DFT results

Q: What does DFT (PBE) give for Cs2LiIr3Ga4 (I4/mmm)?
A: The energy of formation is -0.2 eV per atom.

Task: estimate the r2SCAN meta-GGA result for Sr₃Cu₂As₂F₂ (R3̄m).
Answer: energy of formation -2.0 eV per atom

Q: What does r2SCAN meta-GGA give for the U-Co-Al compound U₂Co₆Al₁₉ (C2/m)?
A: The energy of formation is -0.4 eV per atom.

Q: What does r²SCAN+U give for Sr₂CoFeO₆ (strontium cobalt iron oxide) (I4/mmm)?
A: The energy of formation is -2.1 eV per atom.

Q: What does DFT (PBE) give for OsPt₂B₂ (osmium platinum boride) (P6₃/mmc)?
A: The energy of formation is -0.2 eV per atom.

Task: estimate the BEEF-vdW result for the Y-Sc-Ni compound Y₂ScNi₂ (R3̄).
Answer: energy of formation -0.4 eV per atom

Q: What does r²SCAN+rVV10 give for LaPtP (lanthanum platinum phosphide) (P6₃/mmc)?
A: The energy of formation is -1.5 eV per atom.

Q: What does r2SCAN meta-GGA give for NaGeSiH (P3m1)?
A: The energy of formation is -0.1 eV per atom.

Q: What does r2SCAN meta-GGA give for Ba2OSe (P4/nmm)?
A: The energy of formation is -2.5 eV per atom.

Q: What does HSE06+D3 give for BiI₃ (bismuth iodide) (P3̄1m)?
A: The energy of formation is -0.5 eV per atom.
Measurements on BiI3 (R-3) find a formation enthalpy of -150.6 kJ/mol (298.15 K, quoted from Cubicciotti).

Q: What does r2SCAN meta-GGA give for LaGa2 (P6/mmm)?
A: The energy of formation is -0.8 eV per atom.
When it is measured, the formation enthalpy is -207.6 kJ/mol, or -0.7172 eV/atom (298 K, direct synthesis calorimetry).

Q: What does r2SCAN meta-GGA give for the V-Co-Zn compound VCo₂Zn (Fm3̄m)?
A: The energy of formation is -0.2 eV per atom.

Task: estimate the r2SCAN meta-GGA result for antifluorite Li₂Te (Fm3̄m).
Answer: energy of formation -1.2 eV per atom
In the lab, it shows a formation enthalpy of -1.23 eV/atom (298 K).

Q: What does r2SCAN meta-GGA give for the Mg-Cu-In compound Mg₂CuIn₂ (I4/mmm)?
A: The energy of formation is -0.1 eV per atom.

Q: What does r²SCAN+rVV10 give for L12 LiAl₃?
A: The energy of formation is -0.1 eV per atom.

Task: estimate the r2SCAN meta-GGA result for Ac₃Au₂Si₂ (actinium gold silicide) (Immm).
Answer: energy of formation -0.8 eV per atom

Task: estimate the DFT-LDA result for the Sr-Y-Pd compound Sr₃Y₂Pd₅ (P4/mmm).
Answer: energy of formation -0.7 eV per atom

Q: What does r2SCAN meta-GGA give for TiCuHg2 (I-4m2)?
A: The energy of formation is 0.1 eV per atom.

Task: estimate the DFT (PBE) result for the Li-Zn compound Li₂Zn (I4/mmm).
Answer: energy of formation -0.1 eV per atom

Task: estimate the r2SCAN meta-GGA result for K₂Te₂S (Cc).
Answer: energy of formation -0.9 eV per atom

Task: estimate the r²SCAN+rVV10 result for CaMnCuP₂ (calcium manganese copper phosphide) (P3m1).
Answer: energy of formation -0.8 eV per atom

Task: estimate the rev-vdW-DF2 result for 1T-TaS2 (P-3m1).
Answer: energy of formation -1.1 eV per atom
In experiments on TaS2 (P63/mmc), the formation enthalpy is -354 kJ/mol (powder, Kubaschewski's thermochemical tables).

Task: estimate the DFT (PBEsol) result for Ac₂SbTe (I4₁/amd).
Answer: energy of formation -1.4 eV per atom

Q: What does r²SCAN+rVV10 give for Tl2TaOF5 (Cm)?
A: The energy of formation is -2.8 eV per atom.

Task: estimate the r2SCAN meta-GGA result for VMn₂CoSb₂ (vanadium manganese cobalt antimonide) (P4̄m2).
Answer: energy of formation -0.2 eV per atom

Task: estimate the r2SCAN meta-GGA result for Th₃Rh₂B₂C₃ (I4/mmm).
Answer: energy of formation -0.7 eV per atom

Task: estimate the r²SCAN+rVV10 result for La₂Rh₂Br (lanthanum rhodium bromide) (P6₃/mmc).
Answer: energy of formation -1.1 eV per atom

Task: estimate the r²SCAN+rVV10 result for NbO2Br (Ama2).
Answer: energy of formation -2.3 eV per atom

Q: What does r2SCAN meta-GGA give for LiBeP (lithium beryllium phosphide) (P4/nmm)?
A: The energy of formation is -0.7 eV per atom.

Task: estimate the r²SCAN+rVV10 result for the La-Ru-Tl compound La₂RuTl (Pmmn) (no spin).
Answer: energy of formation -0.4 eV per atom

Task: estimate the r2SCAN meta-GGA result for EuNiSi₂ (europium nickel silicide) (Cmcm).
Answer: energy of formation -0.7 eV per atom

Task: estimate the r2SCAN meta-GGA result for CuRh₃Te₆ (copper rhodium telluride) (R3̄).
Answer: energy of formation -0.4 eV per atom